Within DFT (LDA), NbW2 (P-3m1) is found to have a density of states N(E) averaged over approximately E_F ± 0.4 eV of 0.472 states/eV per atom.

Within DFT (PBEsol), the (10-10) surface of δ′-NbN (P63/mmc) (5.2 Å film) is found to have a density of states N(E) averaged over approximately E_F ± 0.2 eV of 0.756 states/eV per atom.

the (010) ordered Ga0.5Al0.5N surface (Cm) (6.3 Å film) was studied in DFT (PBEsol), where its average nearest-neighbor distance ⟨d_NN⟩ equals 1.842 angstrom, its slab thickness d between the centres of the outermost atoms equals 4.796 angstrom and its smallest interatomic separation equals 1.789 angstrom.

the (100) AuTlSe2 surface (I-4m2) (9.2 Å film) was studied in DFT (r2SCAN), where its electron work function equals 4.72 eV.

the (10-10) wurtzite zinc monoxide surface (P63mc) (5.6 Å film) was studied in DFT (PBEsol), where its ionisation energy equals 5.89 eV. Measurements on it find an ionisation energy of 7.82 eV ((10-10) face).

Within DFT (PBEsol), the (10-10) surface of SbTe (P-3m1) (5.0 Å film) is found to have an ionisation energy of 4.60 eV.

Within AM05, the (0001) ordered In0.25Al0.75 surface (P63/mmc) (10.3 Å film) (remark: doubtful) is found to have a density of states N(E) averaged over approximately E_F ± 0.2 eV of 0.553 states/eV per atom.

A neutral C vacancy (site 3 of 6) in SnSi5C6 (P3m1) (48-atom cell, from the pure elements) was studied in PBE+D3 (remark: doubtful: it includes the strain energy of another functional's geometry), where its ΔE_f equals -0.16 eV.

the (010) Y2Sc3N5 surface (Immm) (9.3 Å film) was studied in DFT (PBE) (remark: doubtful: the gap is so narrow that the bands may be crossed or inverted), where its calculated minimum direct band gap equals 0.143 eV.

An atomically thin sheet of ordered MoS1.5Se0.5 (Cm) (2 layers) was studied in rev-vdW-DF2, where its average nearest-neighbor distance ⟨d_NN⟩ equals 2.428 angstrom, its thickness excluding van der Waals radii equals 9.585 angstrom and its average interlayer spacing equals 6.292 angstrom.

AlIn2Ga3P6 (Cm) was studied in r²SCAN+rVV10 (remark: doubtful: it includes the strain energy of another functional's geometry), where its mixing enthalpy with respect to Cm InGaP2 and Cm AlGaP2 equals 12.07 meV atom⁻¹.

A neutral Cu-on-Sn antisite defect (next to 3 Au and 3 Cu) in AuCuSn2 (P-6m2) (32-atom cell) was studied in DFT (PBE), where its density of states N(E) averaged over approximately E_F ± 0.4 eV equals 0.369 states/eV per atom.

Within DFT (PBE), a neutral As-on-In antisite defect in ordered In0.75Ga0.25As (P-43m) (32-atom cell, from the pure elements) is found to have a ΔE_f of 1.52 eV.

Within MACE-MPA-0 (machine-learned potential), AuInSe2 (R3m) (remark: doubtful: it includes the strain energy of another functional's geometry) is found to have an E_form of -0.28 eV per atom.

the (11-20) ordered Sn0.25Si0.25Ge0.5 surface (R3m) (8.2 Å film, hydrogen-capped) was studied in DFT (PBE), where its electron affinity χ equals 3.50 eV.

the (010) Y2HfGeO7 surface (Cm) (4.6 Å film) was studied in DFT (PBE), where its electron affinity χ equals 1.73 eV.

Within DFT (LDA), a sheet of In6TeSSe4 (Cm) (2 layers) (remark: doubtful) is found to have an electron affinity χ of 4.72 eV.

Within PBE+D3(BJ), Sn-site Bi in ZrSnS3Se (P3m1) (1 in 4) is found to have a ΔE_sub of 1.21 eV.

Zn3NiTiSiO8 (R3m) was studied in DFT (PBEsol), where its E_form equals -1.94 eV per atom.

Within optB86b-vdW, WHfS2Se2 (Pm) is found to have a density of states N(E) averaged over approximately E_F ± 0.4 eV of 0.539 states/eV per atom.

CuAl7 (C2/m) was studied in PBE+D3, where its density of states N(E) averaged over approximately E_F ± 0.4 eV equals 0.374 states/eV per atom.

the (001) orthorhombic zinc monoarsenide surface (11.5 Å film) was studied in HSE06@PBE, where its ionisation energy equals 5.09 eV.

Within DFT (PBEsol), ordered ZnTe0.5Se0.5 (Cm) is found to have a mass density of 5.597 g cm⁻³, an average nearest-neighbor distance ⟨d_NN⟩ of 2.487 angstrom, a lattice parameter along the a axis of 13.71 angstrom, a lattice parameter b of 4.144 angstrom, a cell length c of 7.160 angstrom and a β angle of the conventional unit cell of 100.2 °.

Within MACE-MPA-0 (machine-learned potential), W-site Ta in WVS4 (P-6m2) (1 in 4) (remark: doubtful: it includes the strain energy of another functional's geometry) is found to have a ΔE_sub of -0.67 eV.